Calculated properties

We ran r2SCAN+rVV10 on CoGeS4 (P2/m) and found that its atomic volume is 16.7 Å³ per atom.
When V2SiO6 (C2/c) is calculated with r2SCAN+U, the atomic volume is 15.0 Å³ per atom.
We ran r2SCAN on Mg2NiRh5B2 (P4/mbm, #127) and found that its atomic volume is 12.4 Å³ per atom.
We ran r2SCAN on YCrMoN4 (P-1, #2) and found that its atomic volume is 13.8 Å³ per atom.
When LaVF7 (P21/c) is calculated with r2SCAN+U+rVV10, the atomic volume is 13.4 Å³ per atom.
When ZnRuF7 (P-3) is calculated with r2SCAN+rVV10, the atomic volume is 12.5 Å³ per atom.
As measured, CrTe (P63/mmc) has a volume of 21.31 Å³/atom (diffraction). When NiAs-type CrTe (P63/mmc) is calculated with r2SCAN+rVV10, the atomic volume is 23.4 Å³ per atom.
When Nb3V2Ge (Cmmm, #65) is calculated with r2SCAN, the atomic volume is 15.9 Å³ per atom.
When Hg3Bi2P4 (P1) is calculated with r2SCAN+rVV10, the atomic volume is 25.1 Å³ per atom.
When CuRu2OI6 (C2/m, #12) is calculated with r2SCAN+rVV10, the atomic volume is 28.4 Å³ per atom.
When WRuSi (Pnma, #62) is calculated with r2SCAN, the atomic volume is 13.9 Å³ per atom.
When K2Na7Sb3 (P63/mmc) is calculated with HSEsol, the atomic volume is 31.2 Å³ per atom.
We ran r2SCAN on Na3Sr5Nb4V4O24 (P1, #1) and found that its atomic volume is 11.9 Å³ per atom.
We ran r2SCAN on Y3O4 (C2/c, #15) and found that its atomic volume is 15.7 Å³ per atom.
We ran r2SCAN on HfTi8PbSi2C6 (P3m1, #156) and found that its atomic volume is 12.9 Å³ per atom.
We ran r2SCAN on NbMnC (P4/nmm, #129) and found that its atomic volume is 12.4 Å³ per atom.
When Mn4FeSiB2 (I4/mcm) is calculated with r2SCAN, the atomic volume is 10.1 Å³ per atom.
When SrMg5Ge3 (Cmcm, #63) is calculated with r2SCAN, the atomic volume is 23.0 Å³ per atom.
When Mn7C (Cmcm) is calculated with r2SCAN, the atomic volume is 13.2 Å³ per atom.
When AgGeF3 (Pbca, #61) is calculated with r2SCAN, the atomic volume is 17.0 Å³ per atom.
When ZrV10O16 (C222, #21) is calculated with r2SCAN+U, the atomic volume is 11.4 Å³ per atom.
We ran r2SCAN+rVV10 on Cu2HgRuSe4 (P2/m, #10) and found that its atomic volume is 19.5 Å³ per atom.
We ran r2SCAN on La12V6Sn (R-3, #148) and found that its atomic volume is 30.3 Å³ per atom.
We ran r2SCAN on C14 Laves phase NbFe2 (P63/mmc, #194) and found that its atomic volume is 13.7 Å³ per atom.